DFT results

At the r2SCAN level, cubic AgFe<sub>2</sub>S<sub>4</sub> [Fd-3m] (remark: not the ground state) shows an atomic volume of 17.1 Å³/atom. At the r2SCAN level, trigonal Be<sub>4</sub>CdTe<sub>5</sub> [P3m1] shows an atomic volume of 25.0 Å³/atom. At the OFR2 level, rock-salt GaN [Fm-3m] shows an atomic volume of 9.4 Å³/atom. Experiment gives GaN (P63mc) a volume of 11.52 Å³/atom (diffraction). According to r2SCAN, chalcopyrite magnesium silicon phosphide [I-42d] has an atomic volume of 20.9 Å³/atom. As measured, it has a volume of 20.65 Å³/atom (diffraction). According to HSE12s, rhombohedral NaO<sub>4</sub>U [R-3m] has an atomic volume of 13.2 Å³/atom. Experimentally, it has a volume of 13.28 Å³/atom (diffraction). At the MS1 level, tetragonal As<sub>2</sub>PbSi [I-42d] shows an atomic volume of 25.2 Å³/atom. According to PET-OMat-S (machine-learned potential), hexagonal C<sub>2</sub>Hf<sub>3</sub>S<sub>2</sub>Zr [P-6m2] (P-6m2-type order, 15% pairs of dissimilar atoms) has an atomic volume of 15.1 Å³/atom. According to SevenNet-l3i5 (machine-learned potential), Pt7NiGe4 [C2/m] has an atomic volume of 15.4 Å³/atom. According to r2SCAN+D3(BJ), hexagonal OTeZr [P6<sub>3</sub>mc] has an atomic volume of 19.6 Å³/atom. At the PBEsol level, tetragonal Au<sub>6</sub>NiPd [I4/mmm] ((001) plane strained biaxially by +2%) shows an atomic volume of 15.9 Å³/atom. According to PBEsol, orthorhombic Al<sub>3</sub>In<sub>3</sub>PSb<sub>5</sub> [Pmm2] has an atomic volume of 23.6 Å³/atom. At the EAM (force field) level, rhombohedral Co<sub>3</sub>Ni<sub>2</sub>Pd<sub>2</sub> [R3m] ((11-20) plane strained biaxially by -1%) shows an atomic volume of 12.2 Å³/atom. At the SevenNet-l3i5 (machine-learned potential) level, tetragonal BaFe<sub>4</sub>O<sub>7</sub>Yb [I-4] shows an atomic volume of 14.4 Å³/atom. At the N12 level, tetragonal Au<sub>2</sub>MgS<sub>4</sub>Si [I-42m] shows an atomic volume of 20.7 Å³/atom. According to PBEsol, orthorhombic KAg₂PSe₄ [I222] has an atomic volume of 25.1 Å³/atom. At the PBEsol level, RuNi2Pt2Pd [P4mm] shows an atomic volume of 13.2 Å³/atom. According to HSEsol, half-Heusler GeNiTi (under uniaxial strain of +0.8% in the [111] direction) has an atomic volume of 14.4 Å³/atom. According to MACE-MPA-0 (machine-learned potential), tetragonal CaLa<sub>2</sub>Nb<sub>2</sub>O<sub>9</sub> [I4/mmm] has an atomic volume of 14.4 Å³/atom. According to HSE06+D3(BJ), C18H18Br2N2O2 [P-1] (at 1 GPa) has an atomic volume of 9.5 Å³/atom. Experiment gives C18H18Br2N2O2 (P-1) at ambient pressure a volume of 10.70 Å³/atom (296 K, diffraction). At the r2SCAN level, monoclinic Ag<sub>6</sub>Ge<sub>2</sub>O<sub>7</sub> [P2<sub>1</sub>] (under uniaxial strain of -1% in the [001] direction) shows an atomic volume of 14.5 Å³/atom. Experiment gives unstrained Ag6Ge2O7 (P21) a volume of 14.50 Å³/atom (diffraction). According to vdW-DF2, cubic ordered Ta<sub>0.5</sub>Nb<sub>0.5</sub>Co<sub>2</sub> [F-43m] has an atomic volume of 13.4 Å³/atom. At the PBEsol level, orthorhombic CaN<sub>6</sub> [Fddd] ((100) plane strained biaxially by -3.6%) shows an atomic volume of 12.4 Å³/atom. According to PBEsol, tetragonal O<sub>6</sub>PbSn<sub>2</sub>Zr [P4mm] has an atomic volume of 14.0 Å³/atom. According to r2SCAN, SrCuO2 [Cmcm] (-1.2% uniaxial strain along [001]) has an atomic volume of 14.2 Å³/atom. At the EAM (force field) level, hexagonal AlCu<sub>2</sub>Ti [P6<sub>3</sub>/mmc] ((0001) plane strained biaxially by +1.5%) shows an atomic volume of 15.8 Å³/atom. Experimentally, unstrained AlCu2Ti (Fm-3m) has a volume of 13.66 Å³/atom (diffraction). At the rev-vdW-DF2 level, tetragonal Mg<sub>2</sub>O<sub>8</sub>Sn<sub>5</sub>Zn [P4mm] shows an atomic volume of 16.5 Å³/atom. At the LDA level, Sn3PbTe4 [Pm-3m] shows an atomic volume of 30.5 Å³/atom. According to HSE06+D3, trigonal Br<sub>3</sub>FH<sub>2</sub>Sc<sub>2</sub> [P3m1] has an atomic volume of 17.3 Å³/atom. According to HSE06, Ta3BC3 [Imm2] has an atomic volume of 10.4 Å³/atom. According to MACE-MPA-0 (machine-learned potential), VPtGa [Cmcm] (-1.5% uniaxial strain along [010]) has an atomic volume of 14.5 Å³/atom. At the PBEsol level, monoclinic Pb<sub>4</sub>S<sub>3</sub>Se<sub>3</sub>Sn<sub>2</sub> [Cm] ((100) plane strained biaxially by -1.5%) shows an atomic volume of 26.1 Å³/atom. According to rev-vdW-DF2, hexagonal tungsten disulfide [P-6m2] (pressure: 1.5 GPa) has an atomic volume of 19.0 Å³/atom. Experimentally, WS2 (R3m) at ambient pressure has a volume of 17.74 Å³/atom (diffraction).